Crystal, Symmetry, System, measured, Method, Remark, Result
Ta5Ni, P4/mmm, -, -, r2SCAN, -, DOS within ~0.2 eV of EF 1.124 states/eV per atom
AuAg2Sn4, C2/m, +3% biaxial strain in the (001) plane, -, PBEsol, -, mean atomic volume 23.4 A^3/atom
CH3N3O2Se, P-1, -, -, HSE06+D3(BJ), -, calculated band gap Eg 4.94 eV
MoIr2Co, Ama2, +1% uniaxial strain along [100], -, r2SCAN, -, "DOS within ~0.2 eV of EF 0.536 states/eV per atom; spin polarisation in the vicinity of the Fermi level 2.00 %; largest single-site spin moment (m_max) 1.589 μ_B; elastic strain energy 2.017 meV/atom; σ (uniaxial, tension positive) 4.803 GPa"
trigonal Te, -, -, highest zone-centre phonon 141 cm⁻¹ (Raman at room temperature), PET-MAD-S 1.6 (machine-learned potential), doubtful: it relaxed to a cell whose proportions differ from the given one's by over 8%; without LO-TO splitting, highest optical phonon frequency at Γ 138 cm^-1
BaSr2CaS4, Cmmm, -3% biaxial strain in the (001) plane, -, HSE06, -, a-axis length 8.306 Å; cell length b 11.73 Å; cell length c 4.365 Å; theoretical density 3.754 g cm⁻³; average nearest-neighbor distance ⟨dNN⟩ 2.901 Å; smallest first-neighbour distance of barium 3.052 Å
CoSbSe4, C2/m, -, -, HSE06, -, calculated band gap Eg 0.00 eV
B5Al2Sb7, I-4m2, -, -, HSE06, -, calculated minimum direct energy gap 0.444 eV
Y2Fe17C3, R-3m, -, -, PBE, -, largest single-site spin moment (m_max) 2.620 μ_B
AgAlClBr3, P1, -, -, r2SCAN, -, me* 0.41 m_e
Ca2LaAgSe4, Cmmm, -, -, PBEsol+D3, -, calculated minimum direct energy gap 2.105 eV
BaCuO2, Cmmm, -, -, PBEsol+DMFT, -, highest long-lived on-site d-electron moment in the paramagnetic (PM) phase 0.789 μ_B; largest unscreened (instantaneous) d-shell local moment 0.919 μ_B
Ag3SF2, Immm, -, -, SevenNet-l3i5 (machine-learned potential), -, heat of formation -0.68 eV/atom
Mg4La2PtAg, Amm2, -, -, HSE06, without LO-TO splitting, highest optical phonon frequency at Γ 247 cm^-1
La2ScSn2, Immm, -, -, SevenNet-l3i5 (machine-learned potential), -, "G_VRH 20.88 GPa; modulus of elasticity (Hill average) 55.17 GPa; νH 0.321; longitudinal wave speed cL in a polycrystal 3.647 km s⁻¹; speed of sound (shear waves, polycrystal) 1.872 km s⁻¹; Debye temperature from elastic wave velocities 198.2 K"
C13H10N4O5, C2, at 1 GPa, "C13H10N4O5 (C2) at ambient pressure: volume 9.89 Å³/atom (120 K, diffraction)", PET-MAD-S 1.6+D3(BJ) (machine-learned potential), -, mean atomic volume 9.1 A^3/atom
Co2Cu5Al, R-3m, -, -, EAM (force field), -, mean atomic volume 12.2 A^3/atom
Ga2Al4N5P, P3m1, -, -, PET-OMat-S (machine-learned potential), -, lowest zone-center optical phonon frequency (negative if imaginary) 72.80 cm^-1
BaOsF6, R-3, -, -, HISS, -, largest single-site spin moment (m_max) 1.274 μ_B
body-centered tetragonal Sn, I4/mmm, -, volume 29.51 Å³/atom (diffraction), r2SCAN+rVV10, -, mean atomic volume 26.7 A^3/atom
K5PdAgO2, P4/mmm, -, -, M06-2X, doubtful, calculated minimum direct energy gap 3.332 eV
Sb2AgTe4, P3m1, -, -, LDA, -, mean atomic volume 30.4 A^3/atom
Ga3B2P2Sb3, I-4m2, -, -, SevenNet-l3i5 (machine-learned potential), doubtful: it relaxed to a cell whose proportions differ from the given one's by over 8%, mean atomic volume 20.7 A^3/atom
Zr4ZnC2Bi, P-6m2, -, -, MS0, -, DOS within ~0.2 eV of EF 0.548 states/eV per atom